Computed values

Q: What does PET-OMAD-S (machine-learned potential) give for wurtzite indium nitride (space group P6<sub>3</sub>mc) (pressurized to 6 GPa)?
A: The modulus of rigidity (Hill average) is 47.36 GPa, the Hill-averaged Young's modulus is 129.4 GPa, the elastic stiffness c11 is 232.1 GPa, the elastic stiffness c12 is 140.5 GPa, the elastic stiffness c13 is 115.9 GPa and the elastic stiffness c33 is 236.1 GPa.
Measurements on InN (P63mc) find a C11 of 225 GPa (film, grazing-incidence inelastic x-ray scattering), a C13 of 108 GPa (film, grazing-incidence inelastic x-ray scattering) and a C33 of 265 GPa (film, grazing-incidence inelastic x-ray scattering). Measurements on InN (P63mc) at ambient pressure find a C12 of 104 GPa (298 K).

Task: estimate the PBE result for AlB2-type magnesium diboride (space group P6/mmm) (-1.6% biaxial strain parallel to (11-20)).
Answer: density of electronic states g(E) within roughly 0.2 eV on either side of the Fermi level 0.232 states/eV per atom, mean Fermi velocity ⟨v<sub>F</sub>⟩ 8.425 10⁵ m/s, orientationally averaged unscreened plasma frequency 7.191 eV, mean ρ<sub>0</sub> × λ over crystal directions 8.771 10⁻¹⁶ Ω m², E(ε) − E(0) 5.997 meV atom⁻¹ and average in-plane normal stress (+ tensile, − compressive) -6.441 GPa
When unstrained MgB2 (P6/mmm) is measured, the plasma energy is 6.3 eV (in the basal plane, 295 K, ellipsometry and reflectivity).

Q: What does WC+SOC give for B2 ruthenium aluminide (space group Pm-3m) (pressurized to 12 GPa)?
A: The density of electronic states g(E) within roughly 0.2 eV on either side of the Fermi level is 0.712 states/eV per atom and the mean Fermi velocity ⟨v<sub>F</sub>⟩ is 5.966 10⁵ m/s.

Task: estimate the PBEsol result for ordered Ge<sub>0.125</sub>Si<sub>0.875</sub> (space group P-4m2).
Answer: directionally averaged hole effective mass (harmonic mean) 0.205 m_e, modulus of rigidity (Hill average) 60.55 GPa, Hill-averaged Young's modulus 148.6 GPa, elastic stiffness c11 179.4 GPa and elastic stiffness c12 33.12 GPa

Task: estimate the PBEsol result for Ti<sub>2</sub>VCN<sub>2</sub> (space group I4mm).
Answer: elastic stiffness c33 636.6 GPa, elastic stiffness c44 180.6 GPa, orientationally averaged unscreened plasma frequency 5.591 eV, intraband plasma energy for polarisation parallel to the basal plane 6.395 eV, Drude plasma energy ħω_p along the c axis 3.464 eV and mean ρ<sub>0</sub> × λ over crystal directions 7.987 10⁻¹⁶ Ω m²

Task: estimate the PBEsol result for 2H-CuYO<sub>2</sub>.
Answer: bulk modulus 127 GPa

Q: What does HSEsol give for ordered Ga<sub>0.5</sub>Al<sub>0.5</sub>N (space group P3m1)?
A: The computed smallest valence-to-conduction band gap at the same k-point is 4.163 eV.

Q: What does GW (G₀W₀@PBE) give for hexagonal lithium phosphide?
A: The computed energy gap is 1.46 eV.

Task: estimate the PET-MAD-S 1.6 (machine-learned potential) result for 2H-silicon carbide (uniaxial strain ε = -2.4% along [0001]).
Answer: E(ε) − E(0) 9.437 meV atom⁻¹ and uniaxial stress (tension positive) -12.22 GPa

Task: estimate the PET-OMAD-S (machine-learned potential) result for LuN (lutetium nitride) (space group Fm-3m).
Answer: V/N 12.7 A^3/atom
Experiment gives LuN (Fm-3m) a volume of 13.53 Å³/atom (diffraction).

Q: What does LDA give for L21 ScAu<sub>2</sub>Al (at the lattice parameters of ScAu<sub>2</sub>In)?
A: The density of electronic states g(E) within roughly 0.2 eV on either side of the Fermi level is 0.463 states/eV per atom and the mean Fermi velocity ⟨v<sub>F</sub>⟩ is 7.019 10⁵ m/s.

Task: estimate the PET-OMAD-S (machine-learned potential) result for B<sub>4</sub>As<sub>3</sub>N (space group P-43m).
Answer: bulk modulus 173 GPa

Task: estimate the r2SCAN result for MgSc<sub>2</sub>C<sub>2</sub> (space group P-3m1).
Answer: V/N 13.4 A^3/atom

Q: What does PET-OMAD-S (machine-learned potential) give for rock-salt PbSe (space group Fm-3m) (at 8 GPa)?
A: The modulus of rigidity (Hill average) is 25.91 GPa, the Hill-averaged Young's modulus is 70.52 GPa, the elastic stiffness c11 is 219.2 GPa, the elastic stiffness c12 is 17.32 GPa, the elastic stiffness c44 is 5.17 GPa and the Poisson's ratio ν<sub>H</sub> in the Hill approximation is 0.361.
In the lab, PbSe (Fm-3m) at ambient pressure shows a shear modulus of 26.2 GPa (isotropic average of measured elastic constants), a C12 of 19 GPa (300 K) and a Poisson's ratio of 0.28. In the lab, PbSe (clausthalite, Fm-3m) at ambient pressure shows a Young's modulus of 66.9 GPa. In the lab, PbSe (cubic, Fm-3m) at ambient pressure shows a C11 of 124 GPa and a C44 of 15.53 GPa (single crystal, 298 K).

Q: What does WC give for CaPd<sub>5</sub> (space group P6/mmm)?
A: The ΔE<sub>f</sub> is -0.34 eV atom⁻¹.

Q: What does PBEsol give for VMoCSi (space group P3m1)?
A: The min. optical phonon freq. at Γ (imag. as negative) is 210.1 1/cm, the 300 K lattice-scattering resistivity in the basal plane is 51.20 μΩ cm, the ρ<sub>c</sub> (phonon-limited, 300 K) is 56.03 μΩ cm, the e-ph coupling constant is 0.601 and the electron mean free path (EMFP) at room temperature is 2.342 nm.

Q: What does PBEsol give for BaCO3 (space group R3m) (+1.5% uniaxial strain along [0001])?
A: The bulk modulus is 48 GPa.
When BaCO3 (Pnma) is measured, the bulk modulus is 50.4 GPa (high-pressure X-ray diffraction).

Q: What does PBEsol give for Rb<sub>2</sub>HgO<sub>2</sub> (space group I4/mmm)?
A: The computed energy gap is 2.12 eV.

Task: estimate the PBEsol result for cubic zinc telluride.
Answer: ρ 5.746 g/cm³, mean nearest-neighbour distance 2.626 angstrom, a-axis length 6.065 angstrom and average distance from the Te site to its 4 nearest neighbors 2.626 angstrom
As measured, ZnTe (F-43m) has a density of 5.72 g/cm³ (cubic, 298 K) and a = 6.101 Å (zincblende, 298 K).

Q: What does PBEsol give for half-Heusler MgCuBi (remark: without LO-TO splitting)?
A: The top zone-centre optical mode is 195 1/cm.

Task: estimate the PBEsol+D3 result for ordered Mg<sub>0.5</sub>Zn<sub>0.5</sub>Se (space group P3m1).
Answer: V/N 24.1 A^3/atom

Task: estimate the MACE-MPA-0+D3(BJ) (machine-learned potential) result for antifluorite sodium sulphide (space group Fm-3m) (+1% biaxial strain parallel to (001)).
Answer: E(ε) − E(0) 0.981 meV atom⁻¹ and average in-plane normal stress (+ tensile, − compressive) 0.691 GPa

Task: estimate the GFN1-xTB (tight binding) result for diamond cubic tin (-3% biaxial strain parallel to (001)).
Answer: E(ε) − E(0) 11.48 meV atom⁻¹ and average in-plane normal stress (+ tensile, − compressive) -1.742 GPa

Q: What does HSEsol give for Ga<sub>2</sub>S<sub>3</sub> (gallium(III) sulfide) (space group R-3c)?
A: The computed smallest valence-to-conduction band gap at the same k-point is 1.808 eV.
When Ga2S3 (Cc) is measured, the band gap is 3.2 eV.